Calculations on InSb-IV (space group Cmcm) with r²SCAN+rVV10 yield a shear modulus of 21 GPa and a Young's modulus of 55 GPa. When InSb (F-43m) is measured, the shear modulus is 22.1 GPa (isotropic average of measured elastic constants). When InSb (zincblende, F-43m) is measured, the Young's modulus is 61.9 GPa (isotropic polycrystal average).

With DFT-r2SCAN, we obtain for Cs5In(CN2)3 (space group P1) a bulk modulus of 18 GPa.

Calculations on the silver rhodium oxide Ag2Rh2O7 (space group Fd-3m) with SCAN yield a density of 7.11 g/cm³ and a states at Fermi level of 0.46 per eV per atom.

With DFT-r2SCAN, we obtain for Pd3Se6S2 (space group R-3) a calculated band gap of 0.00 eV.

With r²SCAN+rVV10, we obtain for Zn4GeTe5 (space group P3m1) a bulk modulus of 50 GPa.

Calculations on the (11-20) face of Sr7O(AsO4)4 (space group R-3m) with DFT-r2SCAN yield a surface energy of 0.66 J/m2.

With DFT-r2SCAN, we obtain for the lithium nickel hydride Li2Ni5H3 (space group I4/mmm) a calculated band gap of 0.00 eV.

With DFT-r2SCAN, we obtain for Cs11Sb3O12(O2) (space group P1) (no spin) a density of 4.45 g/cm³ and a cohesive energy of 3.56 eV/atom.

With r²SCAN+U, we obtain for a neutral O-site vacancy (VO) in magnesium nickel tantalum oxide Mg2Ni2Ta2O9 (space group Pbcn) (in the oxygen-rich limit) a formation energy of 6.17 eV.

With DFT-HSE06, we obtain for Ba3RuO6 (space group P21/c) a calculated band gap of 1.33 eV.

With DFT-r2SCAN, we obtain for Mg4As2Se (space group Fd-3m) a formation energy of -0.91 eV/atom.

With DFT-r2SCAN, we obtain for CsMg6(BF4)F12 (space group C2/m) a formation energy of -3.65 eV/atom.

Calculations on the mercury cadmium telluride HgCd5Te6 (space group P31m) with r²SCAN+rVV10 yield a calculated least direct gap of 0.91 eV.

Calculations on KTi3N4 (space group R-3m) with DFT-PBEsol yield a volume of 10.9 Å³/atom.

With DFT-r2SCAN, we obtain for the (101) face of Hf2Nb3AlGeSi2 (space group Pnma) (remark: on (101), C next to Hf and Nb, H to Al and Nb) an energy of CH4's fragments side by side in r2SCAN of -0.92 eV.

Calculations on Zr7RhInAl intermetallic (space group P4/mmm) with DFT-r2SCAN yield a density of 7.04 g/cm³, an energy above competing phases of 30 meV/atom, a cohesive energy of 5.50 eV/atom and a states at Fermi level of 0.75 per eV per atom.

Calculations on CsGdOs4Si2As2 (space group P4/mmm) with DFT-r2SCAN yield a shear modulus of 47 GPa and a Young's modulus of 116 GPa.

With DFT-r2SCAN, we obtain for SrFe2Ni3 intermetallic (space group P6/mmm) a density of 6.94 g/cm³, an energy above competing phases of 110 meV/atom, a cohesive energy of 4.17 eV/atom and a states at Fermi level of 0.35 per eV per atom.

With DFT-r2SCAN, we obtain for the potassium nickel tin selenide K2NiSnSe4 (space group I4/mcm) a density of 4.33 g/cm³, an energy above competing phases of 54 meV/atom and a cohesive energy of 3.29 eV/atom.

With r²SCAN+rVV10, we obtain for the potassium lanthanum selenide KLaSe2 (space group R-3m) a density of 4.38 g/cm³ and a cohesive energy of 4.74 eV/atom.

With DFT-r2SCAN, we obtain for Sc3PdAl2 intermetallic (space group Fd-3m) a bulk modulus of 95 GPa.

Calculations on the (101) face of thorium silicide Th3Si4 (space group Immm) with DFT-r2SCAN yield a work function of 3.38 eV.

Calculations on Fe2Al intermetallic (space group P-3m1) with DFT-r2SCAN yield a largest atomic moment of 2.70 μB, a magnetisation of 1.51 T, a size of the spin polarisation at Fermi level of 60 % and a lead of parallel spins over the best other order of 39.4 meV per magnetic atom.

Calculations on Bi3B5O12 (space group Pnma) (without spin polarization) with HSE06+D3 yield a calculated least direct gap of 5.00 eV and a density of 6.28 g/cm³.

Calculations on the strontium hafnium nitride SrHfN2 (space group P4/nmm) with HSE06 with spin-orbit coupling where it matters, at 300 K yield a density-of-states mass of the holes in HSE06 of 1.05 mₑ.

With the study of doping limits (r²SCAN, against HSE06's band edges), we obtain for Cu2GeO3 (space group Cc) a n-type doping limit below the conduction-band bottom of 0.69 eV and a p-type doping limit above the valence-band top of -0.31 eV.

With DFT-HSE06, we obtain for the potassium copper arsenide K2CuAs (space group Cmcm) a formation energy of -0.42 eV/atom.

Calculations on the lead indium telluride Pb7InTe8 (space group Fm-3m) with r²SCAN+rVV10 yield a bulk modulus of 45 GPa.

With r²SCAN+U, we obtain for LiMnP3O9 (space group P-6c2) a density of 2.89 g/cm³ and an energy above competing phases of 55 meV/atom.

Calculations on Ni5OF8 (space group P-1) with r²SCAN+U yield a formation energy of -2.10 eV/atom.

With DFT-r2SCAN, we obtain for the (310) face of europium gallium oxide Eu3GaO (space group I4/mcm) a surface energy of 0.80 J/m2.

With DFT-r2SCAN, we obtain for Sc8InSe6S6 (space group C2/m) a magnetic moment of 0.00 μB/atom.